DFT results

With PET-OMat-S (machine-learned potential), we obtain for NbMoN2 [P-6m2] (remark: without LO-TO splitting) an ω_max(Γ) of 541 cm⁻¹.

With PBEsol, we obtain for B4CdLi8O12Sr [No. 10] (remark: doubtful: it includes the strain energy of another functional's geometry) a formation energy from the elements of -2.29 eV per atom.

Calculations on TaMnFe [Amm2] (-3% uniaxial strain along [100]) with r2SCAN yield an electronic DOS in a window of about ±0.4 eV centered on the Fermi energy of 0.919 states/eV per atom, a spin polarisation of the electronic states near the Fermi level of 21.10 % and a largest local spin magnetic moment μ_spin of 1.954 Bohr magnetons.

Calculations on GeRb2Se3 [No. 12] (uniaxial [001] strain of -0.8%) with CHGNet 0.3.0 (machine-learned potential) yield an E_strain of 0.053 meV/atom and a σ (uniaxial, tension positive) of -0.057 GPa.

With r2SCAN, we obtain for Cd3S3Se2Zn2 [No. 8] an electron effective mass m* of 0.14 m₀.

With PBEsol, we obtain for CdHgS5Zn3 [No. 160] ((0001) plane strained biaxially by +1.6%) an electron effective mass m* of 0.11 m₀.

Calculations on Mg3O8Zn5 [No. 8] (uniaxial [100] strain of -0.5%) with rigid-ion Morse (force field) yield a mean atomic volume of 11.8 A^3/atom.

Calculations on HfTi7Si8 [Pm] with PBEsol (remark: doubtful: it includes the strain energy of another functional's geometry) yield a formation energy from the elements of -0.85 eV per atom.

With PBEsol, we obtain for Mn2CoO3 [Immm] (-2.4% biaxial strain in the (001) plane) an electronic DOS in a window of about ±0.2 eV centered on the Fermi energy of 0.569 states/eV per atom, a spin polarisation of the electronic states near the Fermi level of 2.47 %, a largest local spin magnetic moment μ_spin of 3.997 Bohr magnetons, an E_strain of 7.582 meV/atom and an average in-plane normal stress (+ tensile, − compressive) of -4.916 GPa.

With PBE, we obtain for AlC2Ta3 MAX phase a mean atomic volume of 13.2 A^3/atom. In the lab, it shows a volume of 13.32 Å³/atom (293 K, diffraction).

With r2SCAN+rVV10, we obtain for MgZn3O4 [P-4m2] (+1.5% uniaxial strain along [110]) a calculated lowest direct band-gap energy E_dir of 1.643 eV. In experiments on MgZn3O4 (alloy, P63mc), the band gap is 3.83 eV (film, optical absorption).

Calculations on CRuZr [No. 189] with PET-MAD-S 1.6 (machine-learned potential) yield a mean atomic volume of 12.6 A^3/atom.